At the LDA level, intermetallic ScZrV₂Bi₂ [I4mm, #107] shows a formation enthalpy of -0.20 eV/atom.
At the vdW-DF2 level, V3C2Si [P63/mmc] (on the lattice of Ti3C2Si) shows a DOS within ~0.4 eV of EF of 0.966 states/eV per atom.
At the PBEsol level, Zr₂ZnN (zirconium zinc nitride) [Cmcm, #63] shows a B0 of 153 GPa.
According to SG4, dimolybdenum carbide [P3̄m1, #164] has a DOS within ~0.4 eV of EF of 0.537 states/eV per atom.
At the HSE06 level, SrNb2Ir2 [I4/mmm] shows a theoretical band-gap energy of 0.00 eV.
At the HSE06 level, LiNbO3-type ZnGeO3 [R3c] shows an atomic volume of 9.5 A^3/atom.
According to HSE06, ordered Pt₃Te₁.₅Se₀.₅ [R3, #146] has a lowest ω_opt(Γ) (< 0 if imaginary) of 51.83 cm⁻¹.
At the SevenNet-l3i5 (machine-learned potential) level, CaLaNi2Si4 [Amm2] (+3% biaxial strain in the (100) plane) shows an atomic volume of 18.1 A^3/atom.
At the PBEsol level, L12 Pt₃Zn (on the lattice of MnPt3) shows a lowest ω_opt(Γ) (< 0 if imaginary) of 112.2 cm⁻¹.
According to r2SCAN, zinc-blende cadmium sulphide (remark: without LO-TO splitting) has a highest-frequency Γ mode without LO–TO splitting of 230 cm⁻¹. Measurements on CdS (F-43m) find a highest zone-centre phonon of 246 cm⁻¹ (film, 4.1 nm, 100 K, in situ resonant Raman).
According to r2SCAN, intermetallic CaCuIn₂ [Cmcm, #63] (at 0.5 GPa) has a lowest ω_opt(Γ) (< 0 if imaginary) of 70.04 cm⁻¹.
According to PET-OMat-S (machine-learned potential), AuCuTlRbI₄ [C2, #5] (+0.5% uniaxial strain along [100]) has a strain energy Es of 0.042 meV atom⁻¹ and a σ (uniaxial, tension positive) of 0.058 GPa.
According to PBEsol, Mg₃AlB₈ (magnesium aluminum boride) [P6/mmm, #191] has a B0 of 163 GPa.
According to PET-OMat-S (machine-learned potential), intermetallic LaNdRh₄Pt₆ [Immm, #71] has an isotropic shear modulus μ (Hill approximation) of 80.14 GPa, an isotropic Young's modulus in the Voigt–Reuss–Hill (VRH) scheme of 208.6 GPa, a Γ-point frequency of the computational cell's topmost phonon branch of 242.2 cm⁻¹, a ΔE_mix vs. Cmmm LaRh₂Pt₃ and Cmmm NdRh₂Pt₃ of 0.432 meV atom⁻¹, a polycrystalline Poisson's ratio ν (Hill average) of 0.301 and a longitudinal acoustic velocity (polycrystalline average) of 4.471 km s⁻¹.
At the r2SCAN level, Ga4NSb3 [Pmm2] shows a lowest ω_opt(Γ) (< 0 if imaginary) of -91.09 cm⁻¹.
At the HSE06 level, magnesium cyanamide [R3̄m, #166] (+1.5% biaxial strain in the (0001) plane) shows an a-axis length of 3.319 Å, a c-axis lattice parameter of 14.04 Å, a crystallographic density Dx of 2.393 g cm⁻³, a mean NN distance of 1.472 Å, a minimum distance from N to its nearest neighbors of 1.223 Å and a distance from N to its farthest first-shell neighbor of 1.223 Å. As measured, unstrained MgCN2 (R-3m) has a = 3.273, c = 14.128 Å (powder X-ray diffraction).